Compound; Symmetry; Functional; Result; expt.
alpha-silicon nitride; P31c, trigonal; HSE06 hybrid DFT; computed smallest valence-to-conduction band separation at the same k-point 6.21 eV; optical gap 5.6 eV (powder, diffuse reflectance edge)
monoclinic CaBiTaO5; P21/c, monoclinic; HSE06 hybrid DFT; "computed smallest valence-to-conduction band separation at the same k-point 3.98 eV; computed band gap with SOC 3.10 eV; ρ 7.83 g/cm^3; formation energy with respect to competing phases 50 meV/atom"; -
spinel magnesium indium selenide; -; HSE06 hybrid DFT; "computed smallest valence-to-conduction band separation at the same k-point 1.84 eV; computed band gap with SOC 1.73 eV"; -
monoclinic Ag2HgSnTe3S; Cm, monoclinic; HSE06 hybrid DFT; computed smallest valence-to-conduction band separation at the same k-point 0.57 eV; -
monoclinic Cd2Sn2Sb3P; C2, monoclinic; HSE06 hybrid DFT; "computed smallest valence-to-conduction band separation at the same k-point 0.34 eV; computed band gap with SOC 0.20 eV"; -
2H-gallium(II) sulfide; -; HSE06 hybrid DFT; computed smallest valence-to-conduction band separation at the same k-point 2.71 eV; smallest direct gap 2.83 eV (single crystal, 298 K, peak position, possibly excitonic, reflection peak)
monticellite (CaMgSiO4); Pnma; HSE06 hybrid DFT; computed smallest valence-to-conduction band separation at the same k-point 6.55 eV; -
weberite-type calcium pyroantimonate; -; HSE06 hybrid DFT; computed smallest valence-to-conduction band separation at the same k-point 4.16 eV; -
Ti8V15O52(AsO4); R3; HSE06 hybrid DFT; "computed smallest valence-to-conduction band separation at the same k-point 3.50 eV; computed band gap with SOC 3.50 eV"; -
triclinic BaBiHf7O16; P1, triclinic; r2SCAN0; "computed smallest valence-to-conduction band separation at the same k-point 3.33 eV; ρ 9.65 g/cm^3; formation energy with respect to competing phases 105 meV/atom"; -
tetragonal Rb2MgGeTe4; I-42m, tetragonal; HSE06 hybrid DFT; "computed smallest valence-to-conduction band separation at the same k-point 1.72 eV; computed band gap with SOC 1.35 eV"; -
thortveitite-type Sc2Ge2O7; C2/m; HSEsol; "computed smallest valence-to-conduction band separation at the same k-point 6.46 eV; ρ 4.30 g/cm^3; formation energy with respect to competing phases 17 meV/atom"; -
monoclinic MgTeO4; P21/c, monoclinic; HSE06 hybrid DFT; computed smallest valence-to-conduction band separation at the same k-point 3.35 eV; -
Re4As6Se3; R3m; HSE06 hybrid DFT; computed smallest valence-to-conduction band separation at the same k-point 0.29 eV; -
orthorhombic ZnGaPS; Pmm2, orthorhombic; HSE06+D3; "computed smallest valence-to-conduction band separation at the same k-point 1.86 eV; computed band gap with SOC 1.75 eV; ρ 4.19 g/cm^3; formation energy with respect to competing phases 97 meV/atom"; -
triclinic Ba4Ge2Te5Se3; P1, triclinic; HSE06 hybrid DFT; "computed smallest valence-to-conduction band separation at the same k-point 1.52 eV; computed band gap with SOC 1.38 eV"; -
orthorhombic Bi2TeO6; Cmce, orthorhombic; HSE06+D3; "computed smallest valence-to-conduction band separation at the same k-point 3.10 eV; computed band gap with SOC 3.02 eV; ρ 9.13 g/cm^3; formation energy with respect to competing phases 10 meV/atom"; -
β-gallium oxyhydroxide; -; HSE06 hybrid DFT; "computed smallest valence-to-conduction band separation at the same k-point 5.30 eV; computed band gap with SOC 5.30 eV"; "GaO(OH) (Pnma): band gap 4.9 eV (nanostructure, UV-vis absorption); GaO(OH) (α, Pnma): optical gap 5.27 eV (direct allowed transition, sol-gel dip-coated film on quartz, UV-VIS absorption)"
orthorhombic silicon monoselenide (SiSe); Cmc21, orthorhombic; HSE06+D3; "computed smallest valence-to-conduction band separation at the same k-point 1.38 eV; computed band gap with SOC 1.24 eV; ρ 3.84 g/cm^3; formation energy with respect to competing phases 46 meV/atom"; -
triclinic TlSnS3; P-1, triclinic; HSE06 hybrid DFT; "computed smallest valence-to-conduction band separation at the same k-point 2.33 eV; computed band gap with SOC 2.11 eV"; -
trigonal BaSrLa8Si6O26; P3, trigonal; HSE06 hybrid DFT; "computed smallest valence-to-conduction band separation at the same k-point 6.48 eV; computed band gap with SOC 6.48 eV"; -
tetragonal MgZrN2; I41/amd, tetragonal; HSE06 hybrid DFT; "computed smallest valence-to-conduction band separation at the same k-point 1.61 eV; ρ 5.26 g/cm^3; formation energy with respect to competing phases -105 meV/atom"; -
tetragonal Ga2GeSe; I-42d, tetragonal; HSE06 hybrid DFT; "computed smallest valence-to-conduction band separation at the same k-point 1.10 eV; computed band gap with SOC 1.01 eV; ρ 5.03 g/cm^3; formation energy with respect to competing phases -1 meV/atom"; -
orthorhombic Ba4In2Te2Se5; Pnma, orthorhombic; HSE06 hybrid DFT; computed smallest valence-to-conduction band separation at the same k-point 2.39 eV; -